Simulation summary

formula & space group & case & measured & theory & remark & result \\
\hline
MoFeGe & #189 & - & - & PBEsol & not the ground state & density of electronic states g(E) within roughly 0.2 eV on either side of the Fermi level 0.959 states/eV per atom; spin polarization near the Fermi level 3.60 %; largest local spin magnetic moment μ$_{spin}$ 1.534 μ_B \\
orthorhombic lanthanum dititanate & #36 & -2.25% equibiaxial strain in (001) & unstrained La2Ti2O7 (P21): volume 12.65 Å³/atom (diffraction) & PBE & - & volume 12.9 A^3/atom \\